At the DFT (r2SCAN) level, W4O11Te2 [I4/mmm] shows a G of 61 GPa and a modulus of elasticity in tension of 155 GPa. According to DFT (r2SCAN), TlSr2MoReTcO12 [C2/c, #15] (remark: the magnetic order is undecided) has a net magnetization of 0.06 μ_B/atom. At the DFT (r2SCAN) level, Li2Sn2Te3 [P-3m1] shows a formation energy of -0.59 eV/atom. At the DFT (r2SCAN) level, Mg9PdSi10P20 [I-4, #82] shows a formation energy of -0.49 eV/atom. At the GW (G0W0 from r2SCAN) level, beta-GaS [P63/mmc] (start: r²SCAN) shows a calculated electronic band gap of 2.71 eV. As measured, GaS (P63/mmc) has a band gap of 2.5 eV. According to DFT (r2SCAN), the (11-22) surface of TaMo3N6 [P63/mcm] has a work function φ of 5.02 eV. According to DFT (r2SCAN), Hf3Zr3W4N6S8Br4F2 [P3, #143] has a mass density of 6.44 g cm⁻³, an energy relative to competing phases of 25 meV per atom and an atomization energy per atom of 5.92 eV/atom. At the DFT (r2SCAN) level, the potassium chromium vanadium fluoride K3Cr2V2F13 [I4/mmm, #139] (remark: the magnetic order is undecided) shows a net magnetization of 0.00 μ_B/atom. At the hybrid DFT (HSE06) level, Li10Mg9Ta4O24 [P1] shows a calculated electronic band gap of 5.79 eV. According to DD-r2SCANH with spin-orbit coupling, Zn2InAsTe2 [Pmn21, #31] has a smallest vertical gap relative to the band gap Eg, both from DD-r2SCANH of 0.00 eV. According to DFT (r2SCAN), interstitial H in ZrAu3 [Pmmn] has a binding energy for single-H insertion of -0.64 eV, a ΔV_rel(H_i) of 3.7 Å^3 and a change in total magnetic moment of the cell on adding one H atom of 0.00 μ_B. At the r2SCAN, harmonic level, wurtzite AlSb shows a lowest Γ-point optical phonon frequency (r2SCAN, negative if imaginary) of 51 1/cm, a highest optical phonon frequency at the Gamma point calculated with r2SCAN without LO/TO splitting of 325 1/cm, a lowest r2SCAN phonon frequency at zone-boundary points q = G/2 (negative if imaginary) of 44 1/cm, a r²SCAN minimum phonon frequency (negative if imaginary, otherwise set to 0) of 0 1/cm, a highest phonon frequency calculated with r2SCAN of 335 1/cm and a first moment of the normalized r2SCAN phonon density of states of 198 1/cm. Experimentally, AlSb (F-43m) has a highest zone-centre phonon of 319 cm⁻¹ (infrared reststrahlen reflectivity). According to RPBE, the (001) facet of cobalt iridium germanide CoIrGe2 [Pmn21, #31] (remark: relaxed again to an a axis 7% longer than its try's) has a RPBE-calculated hydrogen adsorption energy ΔE_H* of -0.59 eV, a RPBE-calculated sulfur adsorption energy ΔE_S* of -1.08 eV and a DFT-RPBE ΔΔE_ads(H − S) of 0.48 eV. According to DFT (r2SCAN), ZrReSi [P-62m] has a volume of 16.0 Å³/atom. According to GW (G0W0 from r2SCAN), TiGeO4 [P2/c, #13] (start: r²SCAN) has a calculated electronic band gap of 4.17 eV. At the DFT (r2SCAN) level, a neutral Vac_O center in cesium barium iridium oxide CsBa7Ir12O38 [R3, #146] shows a M_tot(with vacancy) − M_tot(pristine) of 1.95 μ_B. At the DFT (r2SCAN) level, Ti2Ta2C2Sb [P63/mmc] shows a net magnetization of 0.00 μ_B/atom. According to r2SCAN+rVV10, GdIn16CrAs6Se36 [P1] (remark: the magnetic order is undecided) has a maximum local magnetic moment of 6.98 μ_B, a net magnetization of 0.07 T and an energy by which FM order is favored over the best competing order of 0.0 meV per magnetic atom. At the r2SCAN+rVV10 level, KTi4O3N2 [R-3m] shows a volume of 10.6 Å³/atom. According to DFT (r2SCAN), the rubidium protactinium oxide RbPaO3 [Pm-3m, #221] has an energy relative to competing phases of -161 meV per atom. According to DFT-PBEsol, the (210) facet of La4NiBi2 intermetallic [I-42d, #122] (spin-restricted) has a work function φ of 3.29 eV. At the DFT (r2SCAN) level, Cu3AuO4 [P-6m2] shows an incompressibility of 165 GPa. According to DFT (r2SCAN), the zinc zirconium nitride ZnZr8N4 [I4/m, #87] has a volume of 16.2 Å³/atom. According to G0W0 from r2SCAN, Ba2SrBeO4 [C2/c] has a calculated electronic energy gap Eg in the G0W0 approximation of 4.87 eV. At the DFT (r2SCAN) level, the Cs2AgBiCl6 double perovskite (331) surface (remark: perhaps lowered by a distortion) shows a surface energy σ of 0.22 J m⁻². According to DFT (r2SCAN), the (10-10) facet of calcium beryllium oxide CaBe3O4 [P-62c, #190] (remark: perhaps lowered by a distortion) has a surface energy σ of 1.13 J m⁻². According to DFT (r2SCAN), the cobalt iron silicide Co2FeSi [F-43m, #216] has a net magnetization of 1.34 μ_B/atom. When Co2FeSi (L2_1 Heusler, Fm-3m) is measured, the saturation moment per atom is 1.492 μB (5 K, SQUID magnetometry). According to DFT (r2SCAN), BaLaMgAsO6 [P42/mmc] has a mass density of 6.54 g cm⁻³ and an atomization energy per atom of 5.51 eV/atom. According to DFT (r2SCAN), the holmium magnesium telluride Ho2MgTe4 [Fd-3m, #227] has a formation energy of -1.49 eV/atom. According to DFT (r2SCAN), W42Tc6Si11 [Pm] has a net magnetization of 0.00 μ_B/atom. According to DFT (r2SCAN), the magnesium vanadium boride Mg2VB5 [R-3m, #166] has a net magnetization of 0.00 μ_B/atom. At the hybrid DFT (HSE06) level, the lithium magnesium zirconium oxide Li2MgZrO4 [I-4m2, #119] shows a calculated electronic band gap of 4.71 eV.